DFT results

* Ru4SeS7 [R3]: r2SCAN net spin moment 0.00 μB/atom
* Hf2TiO6 [P2_1/c]: evGW0 calculated band gap 5.62 eV
* Nb20Co3Pt6Al [Pm]: r2SCAN (remark: the magnetic order is undecided) net spin moment 0.12 μB/atom
* NaMoSeS [P-1]: r2SCAN G-modulus 47 GPa, elastic modulus (E) 116 GPa
* TcBe4Si [F-43m]: r2SCAN net spin moment 0.00 μB/atom
* hafnium(IV) nitride (Hf3N4) [R-3m]: r2SCAN mean atomic volume 12.0 Å^3/atom; vs experimental value: Hf3N4 (I-43d): volume 10.75 Å³/atom (diffraction)
* TaPt12Sn3 [R-3m]: r2SCAN formation energy per atom -0.46 eV per atom
* RbTa2O5F [I-4m2]: HSE06 calculated band gap 5.16 eV
* Ba3HgFe4(SO4)8 [P-3]: r²SCAN+U crystal density 4.12 g/cm3, decomposition energy (negative if stable) 36 meV/atom
* Rb2Ge2Se5 [Cm]: r²SCAN+rVV10 mean atomic volume 34.0 Å^3/atom
* Hf3ZrS8 [R-3m]: r²SCAN+rVV10 net spin moment 0.00 μB/atom
* YScCu4 [F-43m], (100) surface: r2SCAN specific surface energy 1.30 J/m2
* LiSi8As3 [P21/m]: r2SCAN bulk modulus B 51 GPa
* Ta3Re2Au2 [I4/mmm], (0 0 1) slab: r2SCAN adsorption energy of intact H2O (r²SCAN) -0.30 eV
* K6CdAs2Se [R-3m], neutral vacancy on the Se sublattice: r²SCAN+rVV10 M_tot(with vacancy) − M_tot(pristine) 0.00 Bohr magnetons
* iridium trifluoride (IrF3) [Im-3]: r²SCAN+rVV10 mean atomic volume 12.8 Å^3/atom; vs experimental value: IrF3 (R-3c): volume 12.13 Å³/atom (diffraction)
* Cr16H [P-4m2], no spin: r2SCAN mean atomic volume 10.8 Å^3/atom
* BaAc2GeSe2 [Pmma]: r²SCAN+rVV10 crystal density 6.69 g/cm3, decomposition energy (negative if stable) 24 meV/atom, E_coh 5.09 eV per atom, DOS at EF 0.10 per eV per atom
* AgAlTe2 [I-42d], interstitial H: r²SCAN, against HSE06's band edges depth of the donor charge transition level from the CBM 1.19 eV, acceptor transition level relative to the valence band maximum 0.88 eV, energy separation between the deepest defect level and the nearest band edge 0.88 eV, formation energy of H_i⁺ at the VBM 1.05 eV
* Zr2Ru4PbSn [P4/mmm]: r2SCAN formation energy per atom -0.49 eV per atom
* Nd2Zr2O7 [Fd-3m], (211) surface: r2SCAN adsorption energy of NH3 calculated with this run's functional -1.48 eV
* Ag2BiO4 [P2/m]: r2SCAN G-modulus 21 GPa, elastic modulus (E) 50 GPa
* Ca3Pb4S7 [R3]: HSE06 calculated band gap 2.32 eV
* IrSbPS4Cl3 [P-1]: r²SCAN+rVV10 net spin moment 0.00 μB/atom